Calculated properties

[HSE06 hybrid DFT] Bi2O3 (R-3c): mean atomic volume = 16 A^3/atom [expt.: Bi2O3 (P-421c): volume = 16.91 Å³/atom (diffraction)]
[vdW-DF-cx] TcTe2 (C2/m): mean atomic volume = 24 A^3/atom
[r2SCAN+rVV10] GeS4Tl2 (P21/c): mean atomic volume = 26 A^3/atom
[HSE06 hybrid DFT] SnSe (P-3m1): mean atomic volume = 34 A^3/atom [expt.: SnSe (Fm-3m): volume = 27.27 Å³/atom (diffraction)]
[r2SCAN meta-GGA] ReZr8 (C2/m): mean atomic volume = 22 A^3/atom
[r2SCAN meta-GGA] Ac3Bi4Th (Cmmm): mean atomic volume = 39 A^3/atom
[r2SCAN meta-GGA] B4NiSm (I4/mmm): mean atomic volume = 10 A^3/atom
[r2SCAN+rVV10] Ba2Y3Te4F2 (P-3m1): mean atomic volume = 28 A^3/atom
[vdW-DF3-opt2] GaSbSiTe (P-6m2): mean atomic volume = 29 A^3/atom
[r2SCAN meta-GGA] BaHRhSi (P4/nmm): mean atomic volume = 20 A^3/atom
[r2SCAN meta-GGA] VMoN2 (P-6m2): mean atomic volume = 9 A^3/atom
[r2SCAN+rVV10] GaNaSb4 (Pnma): mean atomic volume = 30 A^3/atom
[HSE06 hybrid DFT] λ-O5Ta2: mean atomic volume = 12 A^3/atom [expt.: O5Ta2 (Pmmm): volume = 12.73 Å³/atom (diffraction)]
[HSE06+D3] CdGaKSb2 (Pnma): mean atomic volume = 29 A^3/atom
[r2SCAN meta-GGA] FISn (Pmn21): mean atomic volume = 29 A^3/atom
[r2SCAN+rVV10] Cs4TlInSb4 (Pnma): mean atomic volume = 44 A^3/atom
[r2SCAN meta-GGA] CsB2PO6 (Pna21), no spin: mean atomic volume = 13 A^3/atom
[r2SCAN meta-GGA] C6GeMo4SiZr4 (P-6m2): mean atomic volume = 13 A^3/atom
[r2SCAN meta-GGA] CuSe2Zn (P3m1): mean atomic volume = 21 A^3/atom
[rev-vdW-DF2] B4Li2Mg (R-3m): mean atomic volume = 11 A^3/atom
[r2SCAN+rVV10] BiSbTe3 (C2/m): mean atomic volume = 34 A^3/atom
[r2SCAN+U] FeMgO12P3Si (R3c): mean atomic volume = 11 A^3/atom
[HSE06 hybrid DFT] Be2S5Zn3 (C2): mean atomic volume = 17 A^3/atom
[r2SCAN meta-GGA] Ru3O8 (Pmma): mean atomic volume = 12 A^3/atom
[r2SCAN meta-GGA] AgMgSb (F-43m): mean atomic volume = 23 A^3/atom [expt.: AgMgSb (I-4c2): volume = 22.27 Å³/atom (diffraction)]
[r2SCAN+rVV10] SiO(SO3) (Pna21): mean atomic volume = 14 A^3/atom
[r2SCAN meta-GGA] CsK3O (P-3m1): mean atomic volume = 48 A^3/atom
[HSE06 hybrid DFT] CuNbO3 (R-3c): mean atomic volume = 11 A^3/atom [expt.: CuNbO3 (C2/m): volume = 13.54 Å³/atom (diffraction)]
[r2SCAN meta-GGA] Co4Si7P (P-43m): mean atomic volume = 12 A^3/atom
[r2SCAN+U] O6Pt2V (C2/m): mean atomic volume = 11 A^3/atom
[r2SCAN meta-GGA] CuLiSi (P63/mmc): mean atomic volume = 13 A^3/atom
[r2SCAN meta-GGA] AsBBe8S6Se2 (P3m1): mean atomic volume = 15 A^3/atom